## In3AsSb2 (Imm2)
PBEsol+D3 results
computed energy gap: 0.0 eV

## WMoTe4 (Pmmn), sheet, 1 layer
r2SCAN+rVV10 results
computed energy gap: 1.1 eV

## PtCuAl4 (R-3m)
GGA-PBE results
computed energy gap: 0.0 eV

## OsSe2, (001) thin film, roughly 9 Å in thickness, outermost Se sites occupied by S
HSE results
computed energy gap: 0.8 eV

## KS (P-62m, no. 189)
HSE06@PBE results
computed energy gap: 2.5 eV

## Lu2VAsO8 (I-4m2, no. 119)
LDA+U results
computed energy gap: 3.6 eV

## SnGe (Pmm2, no. 25)
GGA-PBEsol results
computed energy gap: 0.0 eV

## In2O3 (C2/m, no. 12)
HSE06@PBE results
computed energy gap: 2.5 eV
expt.: In2O3 (cubic bixbyite, Ia-3): optical gap = 3.75 eV

## InP, (110) film, about 13 Å thick, with As for the outermost P
HSE06@PBE results
computed energy gap: 1.5 eV

## Ca2CuO3(001) slab (Immm, no. 71), slab thickness = 18.1 Å
GGA-PBEsol results
computed energy gap: 0.0 eV
expt.: bulk Ca2CuO3 (Immm): band gap = 1.7 eV (electron spectroscopy)

## thenardite (Na2SO4), (010)-oriented surface, slab thickness = 9.8 Å
HSE03 results
computed energy gap: 5.9 eV

## HfTiO4 (I4_1/a, no. 88)
PBE0 results
computed energy gap: 5.7 eV
expt.: HfTiO4 (orthorhombic, Pbcn): optical gap = 3.42 eV (film, annealed, indirect allowed transition, XPS Hf:Ti 0.38:0.62, optical absorption)

## α-quartz BeF2 (P3121), (0001) surface, 10.6 Å film
PBE+D3 results
computed energy gap: 7.2 eV

## AlBNAs (R3m), (11-20) surface, 8.1 Å film
DFT-LDA results
computed energy gap: 0.6 eV

## rock-salt ZnO (Fm-3m)
r²SCAN results
computed energy gap: 1.6 eV
expt.: ZnO (phase not stated): band gap = 3.4 eV (bulk, experimental value)

## TaZrCN (P4/mmm, no. 123)
GGA-PBE results
computed energy gap: 0.0 eV

## HfZrC2 (R-3m), (11-20) surface, 8.2 Å film
GGA-PBEsol results
computed energy gap: 0.0 eV

## LiSbTiSnO6 (R3, no. 146)
PBE0 results
computed energy gap: 3.5 eV

## In2ScGaAl4O12 (P1, no. 1)
r²SCAN results
computed energy gap: 3.0 eV

## SnGeBi4Te8 (C2/m, no. 12), two-dimensional crystal, layer count 2
vdW-DF-C09 results
computed energy gap: 0.6 eV

## Ca3BN3 (P4/mmm), (110) surface, 12.6 Å film
DFT-LDA results
computed energy gap: 0.7 eV

## orthorhombic FeS2(001) slab, slab thickness = 6.8 Å
HSE results
remark: doubtful: the k-mesh, or the interpolation on it, may be too coarse
computed energy gap: 1.6 eV

## Au2SO4 (Fddd)
r2SCAN+D3(BJ) results
computed energy gap: 1.3 eV

## WMoSe4 (C2/m, no. 12), two-dimensional crystal, layer count 2
HSE06@PBE results
computed energy gap: 1.7 eV
expt.: Mo0.5W0.5Se2 (monolayer, P63/mmc): optical gap = 1.65 eV (monolayer, 12 K, photoluminescence)

## HfTiS4 (Pc, no. 7)
GGA-PBEsol results
computed energy gap: 0.5 eV

## Si(111) slab, 15.7 Å slab, dangling bonds saturated with H
rSCAN results
computed energy gap: 1.1 eV
expt.: bulk Si (cubic, Fd-3m): band gap = 1.09 eV (300 K)

## Zn6Te5Se (P-4m2, no. 115)
PBE0@PBE results
computed energy gap: 2.8 eV

## Cd5S3Se2 (Cm), (010) surface, 6.4 Å film
vdW-DF-cx results
computed energy gap: 1.8 eV

## PdPtTeSeS2, sheet
r²SCAN results
computed energy gap: 1.4 eV

## ZnTe, (110) thin film, roughly 9 Å in thickness, outermost Te sites occupied by Se
HSE06@PBE results
computed energy gap: 2.1 eV

## PbSe (Cmcm, no. 63), two-dimensional crystal, layer count 4
HSE06@PBE results
computed energy gap: 1.4 eV
expt.: bulk PbSe (phase not stated): band gap = 0.27 eV (bulk)

## orthorhombic GeSe, two-dimensional crystal, layer count 3
GLLB-SC results
computed energy gap: 1.7 eV
expt.: GeSe (Pnma): band gap = 1.26 eV (nanostructure, 4 layers, diffuse reflectance)